Simulation summary

Crystal, Symmetry, lab value, Method, Result
Ba2NiC2Te, P2/c, -, r2SCAN+rVV10, magnetization M 0.00 μB/atom
α-LiAlO2, R-3m, LiAlO2 (P41212): volume 10.52 Å³/atom (diffraction), PBE0, volume per atom 8.0 Å³/atom
LiCuCoF6, Pc, -, r2SCAN, maximum magnetic moment on an individual atom 2.97 Bohr magnetons; μ_0M 0.00 T; magnetic energy difference ΔE = E_other − E_FM (lowest-energy other order) -21.9 meV per magnetic atom
Tc2Be3Zn, P63/mmc, -, r2SCAN, magnetization M 0.00 μB/atom